Computed values

Compound  Symmetry  System  Functional  Remark  Result  experiment
Pt2GeSi  Pmc21  -2% biaxial strain in the (001) plane  revTPSS  -  density of states within about 0.2 eV of the Fermi level 0.238 states/eV per atom  -
PdFe₇  Cmmm  under uniaxial strain of +1% in the [100] direction  PBEsol  -  density of states within about 0.2 eV of the Fermi level 0.936 states/eV per atom; spin polarisation near the Fermi level -2.38 %; largest spin moment on one atom 2.695 μB  -
PdPt₄  R3̄m  biaxially strained by +0.8% in the (0001) plane  SCAN  -  density of states within about 0.2 eV of the Fermi level 1.732 states/eV per atom  -
VNbO4  Cmmm  +3% biaxial strain in the (001) plane  PBEsol  -  density of states within about 0.2 eV of the Fermi level 0.524 states/eV per atom; spin polarisation near the Fermi level 78.13 %; largest spin moment on one atom 1.420 μB; energy relative to the unstrained cell 21.40 meV/atom; mean in-plane stress, positive in tension 10.73 GPa  -
CsCl-type ZrCu  -  -  PBE+SOC  -  density of states within about 0.2 eV of the Fermi level 1.388 states/eV per atom; mean Fermi velocity 2.962 10⁵ m/s  -
VReSe4  P-6m2  at 6 GPa  r2SCAN+rVV10  -  density of states within about 0.2 eV of the Fermi level 0.574 states/eV per atom; spin polarisation near the Fermi level -3.75 %; largest spin moment on one atom 0.704 μB  -
NbBGe₂  R3m  external pressure of 5 GPa  PBEsol  -  density of states within about 0.2 eV of the Fermi level 0.320 states/eV per atom; mean Fermi velocity 6.675 10⁵ m/s  -
MoFe2Al  Fm-3m  -  PBE  not the ground state  density of states within about 0.2 eV of the Fermi level 0.915 states/eV per atom; mean Fermi velocity 1.803 10⁵ m/s; spin polarisation near the Fermi level 84.63 %; shear modulus (Hill average) 59.87 GPa; Young's modulus (Hill average) 165.0 GPa; elastic constant C11 253.2 GPa  -
NiPtV₂Si₂  R3m  -  SCAN  -  density of states within about 0.2 eV of the Fermi level 0.495 states/eV per atom; spin polarisation near the Fermi level 96.59 %; largest spin moment on one atom 1.671 μB  -
body-centered cubic tantalum  -  -  PBEsol  -  density of states within about 0.2 eV of the Fermi level 1.299 states/eV per atom; mean Fermi velocity 6.167 10⁵ m/s; shear modulus (Hill average) 74.62 GPa; Young's modulus (Hill average) 199.9 GPa; elastic constant C11 287.7 GPa; elastic constant C12 167.7 GPa  shear modulus 69.2 GPa (bcc, polycrystal, 298 K), Young's modulus 186 GPa (bulk), C11 260.23 GPa (cubic, single crystal, 298 K), C12 157.4 GPa (single crystal, 300 K)
ZrSnSe4  P2/m  -  PBE+D3(BJ)  doubtful: the k-mesh, or the interpolation on it, may be too coarse  density of states within about 0.2 eV of the Fermi level 0.236 states/eV per atom  -
LuPd2  I4/mmm  -  PBE  -  density of states within about 0.2 eV of the Fermi level 0.587 states/eV per atom; Drude plasma energy (mean over directions) 4.507 eV; Drude plasma energy (in the basal plane) 4.275 eV; Drude plasma energy (along c) 4.938 eV; resistivity times mean free path, ρλ (mean over directions) 12.74 10⁻¹⁶ Ω m²; resistivity times mean free path, ρλ (in the basal plane) 14.13 10⁻¹⁶ Ω m²  -
AlW₄Zr₂Ta  P4/mmm  -  r2SCAN  -  density of states within about 0.2 eV of the Fermi level 0.950 states/eV per atom  -
ZnMn  Pm3̄m  +2% (110) biaxial strain, out-of-plane dimension fixed  PBEsol  -  density of states within about 0.2 eV of the Fermi level 0.539 states/eV per atom; mean Fermi velocity 2.842 10⁵ m/s; largest spin moment on one atom 2.881 μB; energy relative to the unstrained cell 9.747 meV/atom; mean in-plane stress, positive in tension 5.707 GPa  unstrained Mn0.50Zn0.50 (alloy, β1, CsCl type, Pm-3m): ordered moment 3.4 μB (for Mn, canted, total Mn moment, neutron diffraction)
Ta₂VTi₂C₅  R3̄m  biaxially strained by +0.75% in the (0001) plane  r2SCAN  doubtful: the k-mesh, or the interpolation on it, may be too coarse  density of states within about 0.2 eV of the Fermi level 0.337 states/eV per atom  -
PtCo₂Ir  I4̄m2  biaxially strained by -0.5% in the (100) plane  PBEsol  -  density of states within about 0.2 eV of the Fermi level 1.480 states/eV per atom; mean Fermi velocity 2.768 10⁵ m/s; spin polarisation near the Fermi level -4.60 %; largest spin moment on one atom 1.386 μB; energy relative to the unstrained cell 0.753 meV/atom; mean in-plane stress, positive in tension -1.907 GPa  -
Al₂CuTa  I4/mmm  -  optB86b-vdW  -  density of states within about 0.2 eV of the Fermi level 1.089 states/eV per atom; mean Fermi velocity 2.742 10⁵ m/s  -
Zr4MoN5  R-3m  -  PBE  -  density of states within about 0.2 eV of the Fermi level 0.458 states/eV per atom  -
TiO  P-62m  -  revPBE  doubtful  density of states within about 0.2 eV of the Fermi level 0.129 states/eV per atom  -
TaTlSe₄  P6̄m2  -  r2SCAN+rVV10  -  density of states within about 0.2 eV of the Fermi level 0.801 states/eV per atom  -
Ti₃SeS₂  P6̄m2  under uniaxial strain of -0.5% in the [0001] direction  rSCAN  doubtful  density of states within about 0.2 eV of the Fermi level 0.191 states/eV per atom  -
Ta₂Si₃C₂Ge₃  R3m  -  PBE  -  density of states within about 0.2 eV of the Fermi level 0.524 states/eV per atom  -
Si2SeCTe5  P3m1  -  rVV10  doubtful  density of states within about 0.2 eV of the Fermi level 0.156 states/eV per atom  -
PtGeAs  F4̄3m  -  LDA  -  density of states within about 0.2 eV of the Fermi level 0.451 states/eV per atom; mean Fermi velocity 7.839 10⁵ m/s; shear modulus (Hill average) 27.11 GPa; Young's modulus (Hill average) 76.53 GPa; elastic constant C11 190.8 GPa; elastic constant C12 120.3 GPa  -